Computed values

ordered Hf0.5Zr0.25Ti0.25O2 (P-42m), point defect Ta_Hf, sublattice concentration 1/4 | PBEsol | calculated widest gap near the Fermi level: 3.335 eV | calculated gap between filled and empty levels: 0.000 eV
NbTaC (P3m1) | LDA | density of states within about 0.2 eV of the Fermi level: 0.317 states/eV per atom | mean Fermi velocity: 3.111 10⁵ m/s
cadmium chloride (CdCl2) (R-3m), ultrathin sheet, N = 5 layers | HSE06@PBE | electron affinity: 3.95 eV
ordered Hg0.4Mg0.5Zn0.1S0.4Te0.6 (Pm) | PBEsol | formation energy: -0.55 eV per atom
AlBNP (P3m1), point defect V_N⁰, periodic cell with 36 atoms | PBE+D3(BJ) | mean outward shift of the defect site's first shell of neighbours: 0.029 Å | largest shift of a host atom: 0.241 Å
lead (Pb), (0001)-oriented film, t ≈ 12 Å, outermost Pb atoms replaced with Li | revPBE | calculated band gap: 0.00 eV
2H-TaS2 (P63/mmc), sheet, 2 layers | PBE+D3(BJ) | mean distance to the nearest neighbour: 2.468 Å | height between the outermost atoms: 9.023 Å | mean spacing of the layers: 5.884 Å
ordered BaHg0.5Zn0.5O2 (P4/mmm), point defect V_O⁰ (5-fold site), biaxial ε_∥ = +2%, (001) plane in the ordered lattice's basis, cell size 32 atoms, μ_i at pure-element values | PBEsol (remark: doubtful: it includes the strain energy of another functional's geometry) | formation energy: 1.89 eV
Mg2SnS3 (Immm), (010) surface plane, 13.7-Å-thick slab | r2SCAN | electron affinity: 3.15 eV
WNbSe2Te2 (P3m1), neutral Te vacancy (next to 3 Nb), 24-atom cell | PBE+D3(BJ) | density of states within about 0.4 eV of the Fermi level: 0.265 states/eV per atom
aluminum nitride (AlN), (10-10) surface plane, 13.5-Å-thick slab | PBE0@PBE | calculated band gap: 4.65 eV [experimental value: bulk AlN (hexagonal, P63mc): band gap 6.28 eV (0 K)]
Ni3Sn2Sb2 (C2/m) | PBE | density of states within about 0.2 eV of the Fermi level: 0.463 states/eV per atom
In2GaAsSb2 (Imm2), (010) surface plane, 20.2-Å-thick slab | rVV10 | ionization potential: 4.62 eV
Ni4AuCuSn2 (R-3m), point defect V_Ni⁰ (next to 1 Au, 3 Cu, 6 Ni and 4 Sn), pure-element reservoirs, 32-atom supercell | r2SCAN+rVV10 | formation energy: -0.01 eV
rhombohedral tungsten disulfide, ultrathin sheet, N = 2 layers | LDA | calculated band gap: 1.35 eV [experimental value: WS2 (R3m): band gap 2.38 eV (nanostructure, 1 layer, 295 K, scanning tunnelling spectroscopy)]
ordered In0.75Ga0.25Se0.75S0.25 (P3m1), point defect C_Ga, sublattice concentration 1/4 | PBE+D3(BJ) (remark: doubtful: the moment doesn't fit the electron count, so bands are partly filled on this k-mesh) | net spin moment of the cell: 0.556 μB | largest spin moment on one atom: 0.045 μB
RuCoAl4 (R-3m), (11-20) surface, 4.0 Å film | PBE | density of states within about 0.2 eV of the Fermi level: 0.596 states/eV per atom
Y3Sc5N8 (Cmm2) | MACE-MPA-0 (machine-learned potential) | bulk modulus: 189 GPa
ordered PbSe0.5S0.5 (P4/mmm) | HSE06@PBE | calculated band gap: 0.75 eV [experimental value: PbSe0.5S0.5 (alloy, Fm-3m): band gap 0.33 eV (300 K)]
SnPt2Te6 (P-3m1), point defect Pt_Te⁰ (site 2 of 3), periodic cell with 36 atoms | PBE | density of states within about 0.4 eV of the Fermi level: 0.410 states/eV per atom
Zr2AlN MAX phase, (10-10) surface plane, 11.3-Å-thick slab | r2SCAN (remark: doubtful: it includes the strain energy of another functional's geometry) | surface energy: 2.32 J/m²
ordered Hf0.5Zr0.5N (Pm) | r2SCAN | lattice constant a: 5.582 Å | lattice constant b: 3.218 Å | lattice constant c: 7.903 Å
ordered Si0.5Ge0.5 (R-3m), point defect C_Ge, sublattice concentration 1/14 | LDA (remark: doubtful: it includes the strain energy of another functional's geometry) | substitution energy: 1.59 eV
MgAg2 (Cmcm) | PBE (remark: doubtful: it includes the strain energy of another functional's geometry) | formation energy: -0.16 eV per atom
Sn2Ge5Si (R3m), neutral Si vacancy, 32-atom cell | PBEsol | mean outward shift of the defect site's first shell of neighbours: -0.320 Å | largest shift of a host atom: 0.370 Å
ordered MgSe0.25Te0.75 (Cm), point defect V_Se⁰, periodic cell with 32 atoms | PBE | calculated gap between filled and empty levels: 1.357 eV
In2B3AlAs6 (Cm) | PET-MAD-S 1.6 (machine-learned potential) | volume: 19.4 Å³ per atom
Hf2ZrSeS5, ultrathin sheet | PBEsol | energy of mixing from Hf2ZrSe6 and Hf2ZrS6 as such sheets: 1.297 meV/atom
ordered W0.5Mo0.5STe (P3m1), point defect Mo_Te⁰ (next to 3 Mo), pure-element reservoirs, 24-atom supercell | rev-vdW-DF2 | formation energy: 3.86 eV
Sn3N4 (P31c), C substituting for N (site 4 of 4), 1 in 16 | PBEsol | net spin moment of the cell: 1 μB | largest spin moment on one atom: 0.504 μB
HfSiC2 (P63mc), point defect H_i⁰, +0.8% biaxial epitaxial strain on (0001) (ordered-phase indexing), 32-atom simulation cell | HSE06 | calculated widest gap near the Fermi level: 1.709 eV | calculated gap between filled and empty levels: 0.000 eV
CdHg4ZnSe6 (Cm), (010) surface plane, 6.4-Å-thick slab | PBE+D3(BJ) | ionization potential: 5.45 eV